First-principles data

Ta2VC2, (11-20) film, about 9 Å thick (on the ordered crystal's own axes), with Ti for the outermost Ta; PBEsol; mean distance to the nearest neighbour 2.038 Å; height between the outermost atoms 7.603 Å; distance from a replaced site to the nearest atom of the rest of the film 1.979 Å
ScTaCo2Bi2 [#31]; r²SCAN+rVV10; volume 18.7 Å³ per atom
MgIn8 [I4/mmm]; r²SCAN+D3(BJ)-ATM (remark: doubtful); density of states within about 0.4 eV of the Fermi level 0.435 states/eV per atom
Ni7B3 [#186]; optPBE-vdW; density of states within about 0.4 eV of the Fermi level 0.581 states/eV per atom
cotunnite-type MnF2 [Pnma]; HSEsol (remark: not the ground state); largest spin moment on one atom 4.470 μB; vs expt.: MnF2 (rutile, P42/mnm): ordered moment = 5 μB (for Mn)
MgCu2Se2 [#166], (11-20) facet, 11.7 Å thick; HSE06; mean distance to the nearest neighbour 2.477 Å; distance between the film's outermost nuclei 10.37 Å; shortest distance between two atoms 2.405 Å
Ca5Ge3O11 [#2], Sn-for-Ge substitution (Sn(Ge)) (site 2 of 3), site fraction 1/6; HSE06; theoretical widest gap near the Fermi level 4.844 eV; theoretical gap between filled and empty levels 4.844 eV
tetramanganese nitride (Mn4N) [#221], Bi-for-Mn substitution (Bi(Mn)) (12-fold site), 12.5% Bi substitution; rev-vdW-DF2 (remark: doubtful); density of states within about 0.4 eV of the Fermi level 0.874 states/eV per atom; spin polarisation near the Fermi level 25.50 %; net spin moment of the cell 0.217 μB; largest spin moment on one atom 3.252 μB
VMo2 [#11]; r²SCAN+SOC (remark: doubtful: it includes the strain energy of another functional's geometry); formation energy -0.09 eV per atom
Sr2O5I [#5], (001) facet, 11.3 Å thick; PBEsol; work function 3.72 eV
Ba2Ir2BGe2 [#12]; PET-OMAD-S (machine-learned potential); bulk modulus 55 GPa
TaNb14Sb [#123], neutral missing Nb atom (v(Nb)) (site 1 of 5), supercell of 32 atoms; AM05; density of states within about 0.4 eV of the Fermi level 1.151 states/eV per atom
ZrAu3 [#59], (100) facet, 4.8 Å thick; mBEEF (remark: doubtful: it includes the strain energy of another functional's geometry); surface energy 1.03 J/m²
BaCa2Mg9 [R-3m]; LDA (remark: doubtful: it includes the strain energy of another functional's geometry); formation energy -0.11 eV per atom
NaAlI4 [I-4], (100) surface, 17.8 Å film; HSE06; surface energy 0.02 J/m²
Nb2V2C3 [#12]; PBEsol; density of states within about 0.2 eV of the Fermi level 0.518 states/eV per atom
FeSeS [#198], (001) facet, 11.0 Å thick; PBEsol; electron affinity 4.54 eV
SiGe [#58], (100) facet, slab thickness 11.1 Å, H-passivated; PBEsol; ionization energy 4.80 eV
SrPtGa3 [#15]; HSE06; density of states within about 0.4 eV of the Fermi level 0.271 states/eV per atom
alpha-copper(II) orthovanadate [#2]; r2SCAN; lattice constant a 5.077 Å; lattice constant b 5.426 Å; lattice constant c 6.493 Å; vs expt.: a = 5.18 Å (X-ray diffraction, on the paper's own axes)
Rb2ThPbS4 [P2/m], Sn substituting for Pb, 1 in 4; MS-B86bl; theoretical widest gap near the Fermi level 1.958 eV; theoretical gap between filled and empty levels 1.958 eV
rocksalt tin monoarsenide, neutral missing Sn atom (v(Sn)), supercell of 32 atoms; r2SCAN; density of states within about 0.4 eV of the Fermi level 0.370 states/eV per atom
chalcopyrite zinc tin diphosphide [#122], Re-for-Zn substitution (Re(Zn)), site fraction 1/8; HSE06; substitution energy 2.45 eV
BaNi3Ge2 [#194], Ga-for-Ge substitution (Ga(Ge)), site fraction 1/12; PET-OMat-S (machine-learned potential); substitution energy 0.31 eV